First-principles data

DD-RSH-CAM run on NaMgCl3 (space group R-3) finished: computed band gap = 9.1 eV
DFT-HSE06 run on CaY2CF4 (space group R-3m) finished: net magnetic moment = 0.0 μB per atom
r²SCAN+rVV10 run on Ba2CsBr3Cl2 (space group P21/c) finished: volume = 35 Å³ per atom
r²SCAN+rVV10 run on La2CdSe4 (space group I-42d), (211) surface finished: surface energy = 0.7 J/m²
effective-mass theory with HSE06 parameters and dopant level run on GaP doped with magnesium to 1.2×10¹⁶ cm⁻³ and strained by +0.45% (remark: the next with an even envelope) finished: splitting to the next level = 25.9 meV
DFT-PBE run on intermetallic LiBa2Pt2 (011) (space group Immm) finished: surface energy = 0.5 J/m²
NEVPT2 run on cesium magnesium molybdenum oxide Cs2Mg2Mo3O12 (space group P213) finished: energy of Ni²⁺'s ³T2 band = 0.96 eV, energy of Ni²⁺'s ³T1(F) band = 1.63 eV, energy of Ni²⁺'s ³T1(P) band = 3.27 eV
DFT-r2SCAN run on intermetallic HfZr2 (401) (space group Cmcm) finished: work function = 3.5 eV
VASP (PBEsol with hybrid band edges) run on GaAs (dopant: Be, doping density: 10^17.85/cm³, growth: 800 °C at anion share 0.5) (remark: in holes, at the solubility limit) finished: log10 of the doping limit per cm³ = 19.95
VASP (PBEsol with hybrid band edges) run on N-doped (10^16.89 cm⁻³) ZnSe alloyed with 50% ZnTe and grown at 1000 °C with an anion share of 0.31 finished: log10 of the holes per cm³ = 16.85, log10 of the compensating charge per cm³ = 15.01, log10 of the solubility per cm³ = 17.19, supersaturation = -0.144 eV
DFT-r2SCAN run on BaPt (space group Pm-3m) finished: volume = 28 Å³ per atom [expt.: BaPt (P63/mmc): volume = 30.01 Å³/atom (293 K, diffraction)]
Our DFT code (r²SCAN) run on Bi in Si(001) under As at Δμ = −0.06 eV finished: surface energy = 0.469 J/m², clearing potential = -0.972 eV, distance to a phase boundary = 0.91 eV, segregation energy = -1.96 eV
DFT-r2SCAN run on K7LiSc8Cl16F16 (space group Fmm2), (010) surface finished: surface energy = 0.4 J/m²
DFT-r2SCAN run on cesium beryllium titanium oxide Cs2BeTiO4 (space group F-43m) finished: net magnetic moment = 0.0 μB per atom
r²SCAN+rVV10 run on ytterbium ruthenium hydride Yb2RuH6 (space group Fm-3m) finished: volume = 10 Å³ per atom
VASP (PBE+U) run on Ga19In17N36:Sr (10 nm thick) finished: level above the valence edge = 0.7518 eV, barrier to electron capture = 0.141 eV, log10 of the SRH lifetime = -8.40 s, internal quantum efficiency at 1000 A/cm² = 26.8 %
Our DFT code (LDA) run on NbC-gated stack (high-k: 2.8 nm HfO2, IL: 0.6 nm SiO2) with 2 N in the O plane finished: threshold voltage = 0.203 V, log10 of the gate leakage = -7.37 A/cm², effective work function = 4.42 eV, work of separation = 6.07 J/m²
VASP (PBE) run on Ge(111) surface with 2/3 ML CH3 and 1/3 ML H at a strain of +0.5% finished: grafting energy = 0.323 eV per site
r²SCAN+rVV10 run on intermetallic Lu3Y3Th2Rh8 (space group Pm-3m) finished: volume = 20 Å³ per atom
DFT-r2SCAN run on CsMgF3 (space group Pm-3m) finished: computed band gap = 8.0 eV
r²SCAN+rVV10 run on Na3Ca2BiO6 (space group Fddd) finished: computed band gap = 2.3 eV
DFT-r2SCAN run on TiP2 (space group Cmc21) finished: density = 3.82 g/cm³, energy above competing phases = 111 meV/atom, cohesive energy = 4.59 eV/atom, states at Fermi level = 0.42 per eV per atom [expt.: TiP2 (phase not stated): density = 4.272 g/cm³ (X-ray)]
DFT-PBE run on cubic antiperovskite AuCa3N (211) finished: work function = 2.5 eV
PET-MAD, by classical dynamics run on Ga2CuPS6 (space group Cc), element: Cu, temperature: 600, vacancies: 0 (remark: an upper limit) finished: log10 of Cu's tracer diffusion coefficient (or its upper limit) at 600 K in the perfect crystal, in dynamics under a universal potential = -6.25 cm²/s, log10 of Cu's ionic conductivity (or its upper limit) at 600 K in the perfect crystal, in dynamics under a universal potential = -2.09 S/cm